orthorhombic Ru3Ir (space group Pmm2, no. 25) by LAK => average volume per atom 14 A^3/atom
zinc-blende HgSe (space group F-43m), +2.4% biaxial strain in the (001) plane, other dimensions held by PBEsol (remark: without LO-TO splitting) => highest phonon wavenumber at q = 0 (without LO–TO splitting) 112 cm^-1 [lab value: unstrained HgSe (F-43m): highest zone-centre phonon 132 cm⁻¹ (far-infrared reflectivity)]
Co3NiSi8 (space group R-3m), -3% uniaxial strain along [1-100], other dimensions held by PBE => mean distance to the closest neighbouring atom 2.278 Å, shortest Co–neighbor distance in the first coordination shell 2.265 Å, longest Co bond length in the first coordination shell 2.324 Å
WMoS4, sheet, +1.5% biaxial strain in its plane by PBEsol => EA 4.3 eV
wurtzite ZnS, started as wurtzite by Stillinger-Weber (force field) => average volume per atom 20 A^3/atom [lab value: volume 19.81 Å³/atom (diffraction)]
Zn6S5Se (space group P3m1) by PBE => lattice constant a 3.880 Å, c-axis lattice parameter 19.05 Å, density ρ 4.222 g cm⁻³, mean distance to the closest neighbouring atom 2.364 Å
spinel CdAl2Se4 by PBE => C44 42.23 GPa, Hill-averaged Poisson ratio 0.319, longitudinal sound velocity v_l (polycrystalline) 4.489 km/s, polycrystalline shear wave velocity 2.313 km/s, Θ_D (elastic) 269.0 K
monoclinic Pd2Ni2GeSi3 (space group Pm, no. 6), -1% biaxial strain in the (001) plane by MACE-MPA-0 (machine-learned potential) => average volume per atom 14 A^3/atom
tetragonal ScTaO4 (space group P-4m2, no. 115), at 10 GPa by PBEsol => average volume per atom 10 A^3/atom
tetragonal TiWO5 (space group I4mm, no. 107), on the lattice of SnWO5 by TASK (remark: doubtful) => harmonic average of the effective mass of holes over crystal directions 1.716 m0
rhombohedral ScBiFe2O6 (space group R3, no. 146) by CHGNet 0.3.0 (machine-learned potential) => softest optical mode frequency at q = 0 (negative if unstable) 83.08 cm^-1
Cs2NaAlH6 (space group Fm-3m) by revPBE => average volume per atom 17 A^3/atom
rhombohedral H2ZrTeO6 (space group R-3, no. 148), at 8 GPa by r²SCAN => lattice constant a 4.607 Å, c-axis lattice parameter 14.46 Å, density ρ 5.939 g cm⁻³, mean distance to the closest neighbouring atom 1.539 Å, shortest H–neighbor distance in the first coordination shell 1.424 Å, longest H bond length in the first coordination shell 1.424 Å
orthorhombic TiV2NbO8 (space group Cmmm, no. 65), -1.2% biaxial strain in the (100) plane by r²SCAN => lattice constant a 6.548 Å, b-axis length 6.469 Å, c-axis lattice parameter 5.848 Å, density ρ 4.969 g cm⁻³, mean distance to the closest neighbouring atom 1.940 Å, shortest Ti–neighbor distance in the first coordination shell 1.932 Å
tetragonal Mg3ZnO4 (space group P4/mmm, no. 123), -1.5% uniaxial strain along [001] by revPBE+D3(BJ) => calculated lowest direct bandgap 3.771 eV
GdN (space group Fm-3m), +1% biaxial strain in the (110) plane, other dimensions held by PBE => softest optical mode frequency at q = 0 (negative if unstable) 81.44 cm^-1
PtS2, isolated sheet by HSE06@PBE => EA 4.4 eV
rhombohedral Al2Te3 (space group R3, no. 146) by PBEsol+D3(BJ) => average volume per atom 29 A^3/atom
WGe3O8 (space group C2) by HSEsol => calculated band gap 2.2 eV
trigonal SnSi2Ge3 (space group P3m1, no. 156) by LDA (remark: doubtful: it includes the strain energy of another functional's geometry) => E_f 0.1 eV per atom
rhombohedral GeSi2C2 (space group R3m, no. 160), at 1 GPa by LDA => average volume per atom 12 A^3/atom
PbSi3Ge4 (space group Amm2) by AM05 (remark: doubtful: it includes the strain energy of another functional's geometry) => E_f 0.2 eV per atom
monoclinic Co3Fe2 (space group C2/m, no. 12) by PBEsol => E_f 0.0 eV per atom
CoNi2Si6 (space group Immm) by MACE-MPA-0 (machine-learned potential) => average volume per atom 13 A^3/atom